At the HSE level, iridium replacing tantalum (Ir_Ta) in TaTe4 (C2/c) (1 out of 6) shows a calculated maximum gap around the Fermi energy of 0.208 eV and a calculated gap between the highest occupied and lowest unoccupied levels of 0.208 eV. Measurements on undoped TaTe4 (P4/mcc) find a band gap of 0 eV (metallic, no gap). At the r²SCAN level, a neutral Ti vacancy (site 1 of 2) in Ti2IrO5 (C2/m) (48-atom cell) shows an average outward breathing displacement of the defect's nearest neighbours of 0.238 Å and a max. displacement of host atoms of 0.492 Å.